## VAsCl, sheet
DFT-PBEsol results
remark: doubtful
work function: 3.83 eV

## MgCdW$_{2}$O$_{6}$ (Pmn2$_{1}$, #31), -3.6% biaxial (010) strain at constant perpendicular cell length
DFT-PBEsol results
remark: doubtful: the average over energy may be far from the value at the Fermi level itself, and can even change the other way
density of states within about 0.4 eV of the Fermi level: 0.339 states/eV per atom

## BaLaGaO$_{4}$ (I4mm, #107), -3% [001] uniaxial strain
DFT-PBE results
lowest optical phonon at the zone centre (negative if imaginary): 48.30 cm⁻¹
mean electronic relative permittivity: 4.785
long-wavelength refractive index (mean over directions): 2.188
birefringence (extraordinary less ordinary index): 0.084

## TlAgSe (P4/mmm, #123), under 15 GPa
PBEsol+D3(BJ) results
volume: 21.6 Å³ per atom
measured: TlAgSe (Pnma) at ambient pressure: volume 25.11 Å³/atom (diffraction)

## ZnCdIn$_{4}$Se$_{8}$ (C2, #5)
DFT-PBEsol results
volume: 27.3 Å³ per atom

## ordered Si$_{0.25}$Ge$_{0.75}$O$_{2}$ (Pmmm, #47)
DFT-PBE results
energy relative to the Immm order: 8.703 meV/atom

## CoPtSi$_{2}$ (P4/mmm, #123)
PET-OMat-S (machine-learned potential) results
remark: doubtful: it relaxed to a cell whose proportions differ from the given one's by over 8%
elastic constant C44: 15.31 GPa
Poisson's ratio (Hill average): 0.466
longitudinal speed of sound in a polycrystal: 4.481 km/s
transverse speed of sound in a polycrystal: 1.131 km/s
elastic Debye temperature: 164.9 K

## Ti$_{2}$TaRu$_{3}$ (Cmmm, #65), sheared by +0.75% between the [001] and [100] axes
DFT-PBEsol results
mean distance to the nearest neighbour: 2.650 Å
shortest distance from Ru to its first shell of neighbours: 2.635 Å
longest distance from Ru to its first shell of neighbours: 2.688 Å

## Fe$_{3}$CoPd$_{4}$Ni$_{4}$ (Pmm2, #25), -1.6% biaxial strain parallel to (001)
DFT-PBEsol results
density of states within about 0.4 eV of the Fermi level: 0.829 states/eV per atom
spin polarisation near the Fermi level: -57.03 %
largest spin moment on one atom: 3.063 μB
energy relative to the unstrained cell: 6.142 meV/atom
mean in-plane stress, positive in tension: -5.308 GPa

## TiTa (Cmmm, #65), +3% biaxial strain parallel to (001)
DFT-PBE results
volume: 18.1 Å³ per atom

## ordered Ge$_{0.25}$Si$_{0.75}$ (P2/m, #10), +2.4% biaxial (001) strain at constant perpendicular cell length
DFT-r2SCAN results
computed band gap: 0.47 eV

## YSc$_{2}$AlN$_{4}$ (I-4m2, #119), +0.75% biaxial strain parallel to (001)
DFT-PBEsol results
computed band gap: 0.29 eV

## Hf$_{2}$Ta$_{3}$NbC$_{6}$ (Pm, #6), -1% biaxial strain parallel to (001)
DFT-r2SCAN results
lattice constant a: 5.484 Å
lattice constant b: 3.166 Å
lattice constant c: 7.868 Å
density: 12.94 g/cm³
mean distance to the nearest neighbour: 2.235 Å
shortest distance from Nb to its first shell of neighbours: 2.238 Å

## Hg3S2Te (P3m1)
vdW-DF results
lowest optical phonon at the zone centre (negative if imaginary): 10.33 cm⁻¹

## MoSeTe, sheet
DFT-r2SCAN results
ionization potential: 5.20 eV

## BaTeF6 (Fdd2)
optB88-vdW results
mean electron mass: 3.67 electron masses

## B2 HfCo, under 4 GPa
DFT-PBEsol results
remark: not the ground state; doubtful
largest spin moment on one atom: 0.659 μB
Drude plasma energy (mean over directions): 5.894 eV

## Al$_{3}$P$_{2}$As (Imm2, #44), -2.25% [001] uniaxial strain
PET-OMat-S (machine-learned potential) results
volume: 21.5 Å³ per atom

## CuCo$_{3}$ (P4/mmm, #123)
EAM (force field) results
bulk modulus: 158 GPa

## Hg5S3Se2 (I-4m2)
PET-OMat-S (machine-learned potential) results
volume: 28.5 Å³ per atom

## NiAs-type MoN, sheared by +3% between the [0001] and [11-20] axes
DFT-PBEsol results
density of states within about 0.2 eV of the Fermi level: 0.465 states/eV per atom
mean Fermi velocity: 6.931 10⁵ m/s
energy relative to the unstrained cell: 8.343 meV/atom
shear stress: 8.980 GPa

## CuNbO3 (R3c)
PBE+D2 results
computed smallest direct gap: 0.905 eV
measured: CuNbO3 (C2/m): smallest direct gap 2.09 eV (powder, diffuse reflectance)

## RbBiO$_{2}$ (R-3m, #166)
DFT-PBEsol results
hole mass (harmonic mean over directions): 1.881 m_e

## AuPb$_{4}$ (Ccce, #68), constrained to the AuSn$_{4}$ lattice
DFT-r2SCAN results
density of states within about 0.2 eV of the Fermi level: 0.446 states/eV per atom

## Ba$_{2}$SrTi$_{3}$O$_{9}$ (Pmm2, #25), -1% [100] uniaxial strain
SevenNet-l3i5+D3(BJ) (machine-learned potential) results
volume: 12.7 Å³ per atom

## ordered Ge$_{0.5}$Si$_{0.5}$O$_{2}$ (I-4m2, #119)
DFT (LDA) results
remark: doubtful: it includes the strain energy of another functional's geometry
energy of formation: -2.49 eV per atom

## SnSi$_{5}$Ge$_{6}$ (Pm, #6), +1.6% [100] uniaxial strain
DFT-r2SCAN results
hole mass (harmonic mean over directions): 0.137 m_e
energy relative to the unstrained cell: 2.486 meV/atom
uniaxial stress, positive in tension: 2.280 GPa

## Pb2SbNbO6 (Amm2)
DFT-PBE results
remark: doubtful: it includes the strain energy of another functional's geometry
energy of formation: -1.56 eV per atom

## Cs2SnBr3I3 (Fmm2)
DFT-PBE results
computed smallest direct gap: 0.324 eV
measured: Cs2SnBr3I3 (cubic, Fm-3m): band gap 1.43 eV

## CoNiSi4 (P4/mmm), +1.5% uniaxial strain along [001]
AM05 results
volume: 12.6 Å³ per atom

## PdNiSi$_{2}$ (Pmm2, #25)
PET-OMat-S (machine-learned potential) results
remark: doubtful
shear modulus (Hill average): 53.67 GPa
Young's modulus (Hill average): 144.8 GPa
Poisson's ratio (Hill average): 0.349
longitudinal speed of sound in a polycrystal: 5.731 km/s
transverse speed of sound in a polycrystal: 2.758 km/s
elastic Debye temperature: 392.4 K

## ordered WSe$_{1.5}$Te$_{0.5}$, sheet
DFT-PBEsol results
computed band gap: 1.40 eV